Calculations on SnFe3 (P63/mmc, #194) (spins ferromagnetic) with LDA (remark: doubtful: it includes the strain energy of another functional's geometry) yield an E_form of 0.1 eV/atom. Calculations on Al3As2Bi (P3m1, #156) with PET-MAD-S 1.6 (machine-learned potential) yield an E_form of -0.3 eV/atom. With LDA, we obtain for Pt2NbS6 (C2/m, #12) an electronic density of states near the Fermi level (within about 0.2 eV) of 0.562 states/eV per atom. With PBE, we obtain for Hf2PdH2 (I4/mmm) (+3% biaxial strain in the (001) plane, other dimensions held) an electronic density of states near the Fermi level (within about 0.2 eV) of 0.731 states/eV per atom and an average in-plane stress (σ_xx + σ_yy)/2 (tensile > 0) of 7.801 GPa. With r²SCAN, we obtain for V4ZrC3 (P63/mmc, #194) (at 5 GPa) a V/N of 11 Å³/atom. With PBEsol, we obtain for Sn2Ru2Th (I4/mmm, #139) (remark: without LO-TO splitting) an ω_max(Γ) of 263 cm^-1. Calculations on BiNd2O2 (I4/mmm, #139) (-1% biaxial strain in the (001) plane) with PBEsol yield an a-axis lattice constant of 3.889 angstrom, a lattice parameter c of 13.77 angstrom, a ρ_calc of 8.448 g/cc, a mean distance to the closest neighbouring atom of 2.530 angstrom, a shortest center-to-vertex distance in the Nd coordination polyhedron of 2.272 angstrom and a longest Nd bond length in the first coordination shell of 2.272 angstrom. Experimentally, unstrained BiNd2O2 (I4/mmm) has a = 3.993 Å (powder). Calculations on SiGe (P21/m, #11) (+2.4% biaxial strain in the (001) plane) with CHGNet 0.3.0 (machine-learned potential) yield a V/N of 22 Å³/atom. Calculations on BaPI (Cc, #9) with PBE+D3 (remark: doubtful: the gap is so narrow that the bands may be inverted) yield an electron band mass of 0.17 m₀. Calculations on Al2PSb (R3m, #160) with r²SCAN (remark: without LO-TO splitting) yield an ω_max(Γ) of 419 cm^-1. Calculations on GaIr3 (P63/mmc, #194) with LDA yield an electronic density of states near the Fermi level (within about 0.2 eV) of 1.023 states/eV per atom. With SevenNet-0 (machine-learned potential), we obtain for AlInAsSb (P3m1, #156) (+1.5% biaxial strain in the (10-10) plane, other dimensions held) a lowest zone-center optical phonon frequency (negative if imaginary) of 56.56 cm^-1.